Cu4O(PO4)2 (P-1): calculated and measured properties

Volume: measured: 11.25 Å³/atom (diffraction); 11.21 Å³/atom (diffraction) | calculated: DFT-r2SCAN 11.28 Å³/atom; r2SCAN+U 11.28 Å³/atom